{"formula": "ordered In₀.₇₅Ga₀.₂₅P", "sg": "P4̄3m", "xc": "HSE06@PBE", "computed VBM–CBM gap [eV]": 1.61, "expt.": "In0.75Ga0.25P (P63mc): band gap = 1.6 eV (nanostructure, 10 K, photoluminescence assigned to band-to-band emission)"}
{"formula": "CuBiCl4", "sg": "R-3m", "xc": "PET-MAD-S 1.6 (machine-learned potential)", "cell volume per atom [A^3/atom]": 24.0}